Crystal & Space group & Case & Method & Remark & net spin moment [μ_B/atom] & observed \\
\hline
tetragonal CuSn$_{2}$ZnO$_{4}$ & P4/nmm & on the lattice of CdSn2ZnO4 & optB86b-vdW & doubtful & 0.04 & - \\
tetragonal HfVO$_{4}$ & P-4m2 & - & PBEsol+U & - & 0.17 & - \\
paramelaconite (Cu$_{4}$O$_{3}$) & - & - & r2SCAN & - & 0.26 & - \\
Li2Mn3GaO8 & R-3m & - & LAK & - & 0.57 & - \\
B2 CoFe & Pm-3m & -3.6% biaxial strain in the (001) plane, other dimensions held & r2SCAN & - & 2.32 & unstrained CoFe (CsCl type (B2), Pm-3m): saturation moment per atom 2.35 μB (atomically ordered) \\
monoclinic VNbSe$_{4}$ & P2$_{1}$/c & spins ferromagnetic & rev-vdW-DF2 & - & 0.26 & - \\
rhombohedral MnO & R-3m & -2% uniaxial strain along [11-20] & SCAN & - & 0.00 & - \\
TiNiSi-type MnNiGe & - & +1.2% uniaxial strain along [010] & optB88-vdW & - & 0.99 & - \\
Heusler MnFe$_{2}$Al & Fm-3m & on the lattice of VFe2Al & r2SCAN & - & 1.63 & unstrained MnFe2Al (Fm-3m): saturation moment per atom 0.3425 μB (2 K, spontaneous magnetization) \\
MnFeTe2 & P-3m1 & -0.5% uniaxial strain along [0001] & PBE & - & 1.24 & - \\
orthorhombic VO$_{2}$ & Imma & spins alternating (010) planes & PBEsol & - & 0.00 & - \\
CoPt2NiSi2 & R-3m & - & r2SCAN & - & 0.35 & - \\
tetragonal Sr$_{2}$RuNbO$_{6}$ & P4/mcc & - & HSE06 & - & 0.00 & - \\
La2RuScO6 & I4/m & - & PBEsol & - & 0.10 & - \\
hexagonal BiVSe$_{4}$ & P-6m2 & - & AM05 & - & 0.14 & - \\
NaSmS2 & P4/mmm & - & PBE & - & 1.25 & - \\
tetragonal HfMoN$_{2}$F$_{2}$ & P-4m2 & - & TPSS & - & 0.33 & - \\
Ni2PdSn & F-43m & on the lattice of Ni2CuSn & r2SCAN+rVV10 & - & 0.00 & - \\
orthorhombic WMn & Cmmm & - & PBE & - & 0.66 & - \\
La2Co2O3Se2 & I4/mmm & spins ferromagnetic & rSCAN & - & 0.67 & - \\
monoclinic MnMoAs$_{2}$Cl$_{2}$ & Cm & +2.4% biaxial strain in the (001) plane & optB88-vdW & - & 0.30 & - \\
Rb2KCrF6 & Fm-3m & - & PBEsol & - & 0.30 & - \\
orthorhombic KNi$_{3}$F$_{7}$ & Imma & - & r2SCAN & - & 0.00 & - \\
tetragonal FeO & P4$_{2}$/mmc & - & optB88-vdW & not the ground state & 1.06 & - \\